Computed values

HSE12s predicts that tetragonal barium zirconium nitride BaZrN2 (space group P4/nmm, #129) has a calculated electronic band gap of 2.19 eV. Measurements on it find a band gap of 1.97 eV (polycrystal, optical absorption edge).

PBEsol+DMFT predicts that a neutral Ru vacancy in Ru2Pt2NiAl5 (space group P4/mmm) (40-atom cell) has a max. long-lived d moment (PM state) of 0.080 μB and a maximum equal-time d-shell moment of 1.363 μB.

HSEsol gives Ir3RhIn4 (space group I4/mmm) a D(E) averaged from about 0.4 eV below to about 0.4 eV above EF of 0.360 states/eV per atom.

PET-OMat-S (machine-learned potential) predicts that Cr4N (space group Fdd2) has a volume per atom of 10.5 Å³ per atom.

PET-OMAD-S (machine-learned potential) predicts that the (100) surface of HfRuPdGa (space group I-4m2) (8.4 Å film) has a specific surface energy of 1.81 J/m^2.

PBEsol predicts that a Si-on-Be substitution in beta-beryllium monoxide (1 in 16) has a threshold energy for strong absorption (10 per micrometer) of 3.478 eV, an optical reflectivity at a wavelength of 589 nm of 9.697 %, a RI at 589 nm of 1.905, an extinction coefficient k at 589 nm of 0.000, a RI at 193 nm of 2.009 and an extinction coefficient k at 193 nm of 0.064.

HSE06 gives the (100) surface of CsGaSe2 (space group C2/c) (10.5 Å film) a calculated electronic band gap of 3.02 eV.

r2SCAN gives tetragonal indium gold antimonide InAu2Sb(110) surface (space group P4/mmm, #123) (8.4 Å film) a calculated electronic band gap of 0.00 eV.

rSCAN gives the (100) surface of RbClF (space group I4/mmm) (7.9 Å film) a valence band maximum below the vacuum level of 5.42 eV.

PBEsol predicts that rhombohedral intermetallic Ti2Mo5(0001) surface (space group R-3m, #166) (6.4 Å film) has a specific surface energy of 3.63 J/m^2.

AM05 gives trigonal intermetallic Ni2In3 (space group P-3m1, #164) a D(E) averaged from about 0.2 eV below to about 0.2 eV above EF of 0.335 states/eV per atom.

HSE06 gives a two-dimensional structure of Pt4S3Se5 (remark: doubtful) an electron affinity of 4.00 eV.

r2SCAN+SOC gives a Zr-on-Ta substitution (site 2 of 4) in trigonal tantalum vanadium tungsten carbide Ta4V5WC5 (space group P3m1, #156) (8.33% Zr) a D(E) averaged from about 0.4 eV below to about 0.4 eV above EF of 0.439 states/eV per atom.

r2SCAN+D3(BJ) predicts that hexagonal Nb4C2SiGe(11-20) surface (space group P-6m2, #187) (8.0 Å film) has a D(E) averaged from about 0.2 eV below to about 0.2 eV above EF of 0.453 states/eV per atom.

r2SCAN gives a P-on-N substitution in tetragonal LaIrSiN (space group P4/nmm, #129) (1 in 8) a D(E) averaged from about 0.4 eV below to about 0.4 eV above EF of 0.277 states/eV per atom.

PET-OMAD-S (machine-learned potential) gives a neutral native La interstitial in tetragonal CaLa2CSn (space group P4/mmm, #123) (30-atom cell, from the pure elements) a defect formation enthalpy ΔHf of 1.91 eV.

PBEsol+DMFT gives a (0001) film of Co2Si3 (about 9 Å thick, with Al for the outermost Si) a calculated electronic band gap of 0.00 eV.

HSE06 predicts that Te substituting for Se (3-fold site) in Mo4GaSe8 (space group I-4m2) (1 in 16) has a D(E) averaged from about 0.4 eV below to about 0.4 eV above EF of 0.043 states/eV per atom, a spin polarisation near the Fermi level of -42.04 %, a net magnetic moment of the simulation cell (spin only) of 2 μB and a largest local magnetic moment (spin contribution) of 0.237 μB.

WC gives a Se-on-As substitution in chalcopyrite cadmium silicon diarsenide (space group I-42d, #122) (1 in 16) (remark: doubtful: it includes the strain energy of another functional's geometry) a substitution energy E_sub of 0.35 eV.

PBEsol predicts that tetragonal yttrium gallium oxide Y4Ga2O (space group I4/mmm, #139) (remark: without LO-TO splitting) has a highest-frequency Γ mode without LO–TO splitting of 483 cm⁻¹.

MACE-MPA-0+D3(BJ) (machine-learned potential) predicts that a neutral Se vacancy defect (site 3 of 5) in trigonal Cd8Se5Te3 (space group P3m1, #156) (48-atom cell, from the pure elements) has a defect formation enthalpy ΔHf of 2.68 eV.

rev-vdW-DF2 predicts that a sheet of WMoS4 (space group Pc) (1 layer) has a hole effective mass (harmonic mean over directions) of 0.511 m_0.

r2SCAN gives a neutral interstitial H atom in tetragonal barium gold oxide BaAu2O2 (space group I4_1/amd, #141) (30-atom cell) a net magnetic moment of the simulation cell (spin only) of 1 μB and a largest local magnetic moment (spin contribution) of 0.144 μB.

HSE06 predicts that YSO (space group Cmce) has a volume per atom of 16.5 Å³ per atom.

PBEsol gives NaRuF6 (space group C2) an a of 5.222 angstrom, a length of lattice vector b of 9.036 angstrom, a unit-cell edge length c of 4.980 angstrom, a D_calc of 3.364 g/cm3, an avg. NN distance rNN of 1.921 angstrom and an average distance from Ru to its 6 nearest neighbors of 1.863 angstrom.

r2SCAN gives tetragonal intermetallic Fe5Pt2PdNi2(110) surface (space group P4/mmm, #123) (7.4 Å film) a work function of 4.75 eV.

PET-MAD-S 1.6 (machine-learned potential) predicts that rhombohedral cadmium carbodiimide (space group R-3m, #166) has a heat of formation of -0.07 eV/atom.

N12 predicts that the (100) surface of YCuBi2 (space group P4/nmm) (4.5 Å film) has a work function of 3.66 eV.

r2SCAN+D3(BJ)-ATM predicts that orthorhombic ZnAlNO(100) surface (space group Pca2_1, #29) (11.0 Å film) has a calculated smallest valence-to-conduction band gap at the same k-point of 2.252 eV.

HSE06 gives orthorhombic silver palladium oxide Ag2PdO2(010) surface (space group Immm, #71) (4.5 Å film) a calculated electronic band gap of 0.43 eV.

rev-vdW-DF2 gives monoclinic magnesium mercury selenide Mg2HgSe3(010) surface (space group Cc, #9) (19.1 Å film) a valence band maximum below the vacuum level of 6.12 eV.

r2SCAN-L gives orthorhombic intermetallic HfVGa (space group Imma, #74) a D(E) averaged from about 0.4 eV below to about 0.4 eV above EF of 0.928 states/eV per atom.